At the DFT (PBEsol) level, InAl₂PAs₂ in P3m1, no. 156 (remark: without LO-TO splitting) shows a highest zone-center phonon of 413 cm-1.

According to DFT (PBEsol), CaCd₂As₂ in P3̄m1, no. 164 (lattice parameters set to CaCd₂Sb₂ values) has a calculated band gap of 0.0 eV.

According to DFT (r2SCAN), TaVC2 in P3m1 (on the lattice of TaSiC2) has a density of states within about 0.2 eV of the Fermi level of 0.722 states/eV per atom, a mean Fermi velocity of 3.471 10⁵ m/s, a Drude plasma energy (mean over directions) of 4.932 eV, a Drude plasma energy (in the basal plane) of 3.824 eV, a Drude plasma energy (along c) of 6.613 eV and a resistivity times mean free path, ρλ (mean over directions) of 8.654 10⁻¹⁶ Ω m².

At the PBE+D3(BJ) level, SrCd3O4 in Pm-3m shows a volume of 14 Å³/atom.

According to DFT (PBEsol), LiMg7 in P-6m2 (remark: doubtful: the k-mesh, or the interpolation on it, may be too coarse) has a lattice constant a of 6.345 Å and a lattice constant c of 5.047 Å.

According to MACE-MPA-0 (machine-learned potential), cubic BAs in F-43m (+2.4% uniaxial strain along [001]) has an energy relative to the unstrained cell of 3.741 meV/atom and a uniaxial stress, positive in tension of 3.697 GPa.

According to DFT (PBEsol), Pd₃Cu₃Sn₂ in P6̄m2, no. 187 has an elastic constant C33 of 253.7 GPa, an elastic constant C44 of 51.14 GPa, a Poisson's ratio (Hill average) of 0.359, a longitudinal speed of sound in a polycrystal of 4.539 km/s, a transverse speed of sound in a polycrystal of 2.128 km/s and an elastic Debye temperature of 289.9 K.

At the DFT (r2SCAN) level, ScGa2InN4 in Cmmm shows a density of states within about 0.2 eV of the Fermi level of 0.067 states/eV per atom.

According to DFT (r2SCAN), CaCuSe₂ in P4/mmm, no. 123 has a bulk modulus of 56 GPa.

According to DFT (PBEsol), antifluorite sodium selenide in Fm3̄m, no. 225 has a lowest optical phonon at the zone centre (negative if imaginary) of 158.5 cm⁻¹, a mean electronic relative permittivity of 3.969, a mean lattice thermal conductivity at 300 K of 4.256 W/(m K), a mean lattice thermal conductivity at 300 K with a single isotope of each element of 4.302 W/(m K), a long-wavelength refractive index (mean over directions) of 1.992 and a birefringence (extraordinary less ordinary index) of 0.000.

According to DFT (LDA), magnesium antimonide in P3̄m1, no. 164 (pressure: 2 GPa) has a lowest optical phonon at the zone centre (negative if imaginary) of 79.31 cm⁻¹.

At the DFT (PBE) level, Cd2SSe in P-4m2 shows a calculated smallest direct gap of 0.711 eV.

According to DFT (PBEsol), indium in I4/mmm, no. 139 has a density of states within about 0.2 eV of the Fermi level of 0.442 states/eV per atom, a mean Fermi velocity of 15.17 10⁵ m/s, a Drude plasma energy (mean over directions) of 10.76 eV, a Drude plasma energy (in the basal plane) of 10.94 eV, a Drude plasma energy (along c) of 10.39 eV and a resistivity times mean free path, ρλ (mean over directions) of 6.924 10⁻¹⁶ Ω m². Experimentally, it has a plasma energy of 10.9 eV (unrestricted Drude plus two-Lorentz fit).

According to TPSS, sodium hexafluoroantimonate in Fm3̄m, no. 225 (ε_[111] = -1.5%, uniaxial) has a volume of 19 Å³/atom. Experiment gives unstrained NaSbF6 (Fm-3m) a volume of 17.13 Å³/atom (diffraction).

According to DFT (r2SCAN), rock-salt NaBr in Fm-3m has a lattice constant a of 5.932 Å, a density of 3.274 g/cm³, a mean distance to the nearest neighbour of 2.966 Å, a shortest distance from Na to its first shell of neighbours of 2.966 Å and a longest distance from Na to its first shell of neighbours of 2.966 Å. As measured, it has a = 5.962 Å and a density of 3.2 g/cm³ (cubic, 298 K).

At the DFT (PBEsol) level, ZrSiC₂ in P3m1, no. 156 (remark: doubtful) shows an electron effective mass of 0.23 m_e.

According to AM05, GaAl₃N₄ in I4̄2m, no. 121 (-4.5% biaxial strain parallel to (100), zero out-of-plane strain) has a calculated smallest direct gap of 3.182 eV. As measured, GaAl3N4 (alloy, P63mc) has a band gap of 5.2 eV (film, doped, 295 K, photoluminescence).

At the DFT (PBEsol) level, Na₂PtH₄ in I4/mmm, no. 139 (under biaxial strain of -1% in the (001) plane) shows a volume of 13 Å³/atom. When unstrained Na2PtH4 (I4/mmm) is measured, the volume is 13.49 Å³/atom (diffraction).

At the DFT (r2SCAN) level, LaSi₂Ge₂ in P3̄m1, no. 164 shows a volume of 22 Å³/atom.

At the SevenNet-0 (machine-learned potential) level, chalcopyrite GaAlAs₂ shows a bulk modulus of 63 GPa.

According to DFT (PBE), Ag2In3 in P-3m1 (on the lattice of Pd2In3) has a density of states within about 0.2 eV of the Fermi level of 0.361 states/eV per atom.

According to DFT (PBEsol), B2 PdCu has a volume of 13 Å³/atom. Experimentally, PdCu (Pm-3m) has a volume of 13.34 Å³/atom (diffraction).

According to DFT (PBEsol), 3C-SiC in F-43m (at 10 GPa) (remark: without LO-TO splitting) has a highest zone-center phonon of 827 cm-1. In the lab, SiC (3C (zinc blende), F-43m) at ambient pressure shows a highest zone-centre phonon of 797.5 cm⁻¹ (292 K, FTIR reflectance).

At the DFT (PBE) level, A15 Nb₃In shows a density of states within about 0.2 eV of the Fermi level of 1.574 states/eV per atom.

According to DFT (r2SCAN), TaW₂MoC₄ in Pmm2, no. 25 has a density of states within about 0.2 eV of the Fermi level of 0.339 states/eV per atom, a shear modulus (Hill average) of 238.3 GPa, a Young's modulus (Hill average) of 587.1 GPa, a Poisson's ratio (Hill average) of 0.232, a longitudinal speed of sound in a polycrystal of 7.112 km/s and a transverse speed of sound in a polycrystal of 4.201 km/s.

At the DFT (PBEsol) level, niccolite (nickel arsenide) (pressure: 5 GPa) shows a lattice constant a of 3.563 Å, a lattice constant c of 4.891 Å, a density of 8.252 g/cm³, a mean distance to the nearest neighbour of 2.393 Å, a shortest distance from As to its first shell of neighbours of 2.393 Å and a longest distance from As to its first shell of neighbours of 2.393 Å. When NiAs (NiAs type (B8), P63/mmc) at ambient pressure is measured, a = 3.62, c = 5.05 Å. When NiAs (nickeline, P63/mmc) at ambient pressure is measured, the density is 7.78 g/cm³ (from specific gravity).

According to DFT (r2SCAN), HfNiGe in F4̄3m, no. 216 (under biaxial strain of -1.2% in the (001) plane) (remark: doubtful) has an electron effective mass of 0.67 m_e.

According to DFT (r2SCAN), Ti₂HfCN₂ in I4/mmm, no. 139 has a bulk modulus of 270 GPa.

At the rev-vdW-DF2 level, zinc blende ZnS in F4̄3m, no. 216 shows a volume of 20 Å³/atom. Experiment gives it a volume of 19.78 Å³/atom (diffraction).

At the WC level, wurtzite boron phosphide shows an electron effective mass of 0.34 m_e. Experimentally, BP (zincblende, F-43m) has an electron mass of 0.67 m_e (300 K).

According to DFT (PBEsol), CuAu-ordered Ga₂PAs in P4̄m2, no. 115 (under biaxial strain of +1.5% in the (001) plane) has an elastic constant C33 of 110.8 GPa, an elastic constant C44 of 60.06 GPa, an energy relative to the unstrained cell of 3.290 meV/atom, a mean in-plane stress, positive in tension of 1.806 GPa, a Poisson's ratio (Hill average) of 0.232 and a longitudinal speed of sound in a polycrystal of 5.348 km/s.

According to DFT (LDA), half-Heusler lithium zinc nitride (pressure: 5 GPa) has a calculated smallest direct gap of 1.106 eV. As measured, LiZnN (F-43m) at ambient pressure has a band gap of 1.91 eV (at an unstated temperature).